Calculated properties

Compound	Symmetry	Case	measured	Functional	Remark	Theoretical lowest direct bandgap [eV]
AsI3 (arsenic(III) iodide)	No. 148	-	-	HSE06@PBE	-	2.925
TlCl	Cmcm	+0.5% biaxial strain in the (100) plane	unstrained TlCl (Pm-3m): smallest direct gap = 3.42 eV	DFT-PBE	-	2.274
ZnHf2O5	No. 63	-	-	HSE06@PBE	-	5.834
rhombohedral barium titanium oxide	-	under uniaxial strain of -0.5% in the [0001] direction	unstrained BaTiO3 (tetragonal, P4mm): smallest direct gap = 3.05 eV (single crystal, 298 K, from k^2 extrapolation, optical absorption edge)	DFT (LDA)	-	2.936
orthorhombic perovskite potassium niobium oxide	-	-	-	DFT (LDA)	-	2.365
cubic rubidium lead tribromide	-	with the lattice vectors of CsPbBr3	-	GW (G₀W₀@PBE)	-	2.484
ordered InP0.5As0.5	No. 31	under uniaxial strain of -0.5% in the [100] direction	-	r²SCAN+rVV10	-	0.295
K2Cd3Te4	No. 215	external pressure of 1 GPa	-	HSE06@PBE	-	1.550
3R-molybdenum ditelluride	-	-	MoTe2 (P63/mmc): smallest direct gap = 1.06 eV (spectroscopic ellipsometry)	DFT (LDA)	-	0.991
Ca2ZrTiO6	No. 225	-	-	DFT (LDA)	-	2.403
MoSSe	No. 187	under biaxial strain of +1% in the (0001) plane	-	DFT (LDA)	-	0.832
CSi3	No. 156	under biaxial strain of +2.4% in the (0001) plane, other dimensions fixed	-	GFN1-xTB (tight binding)	doubtful: the gap is so narrow that the bands may be crossed or inverted	0.057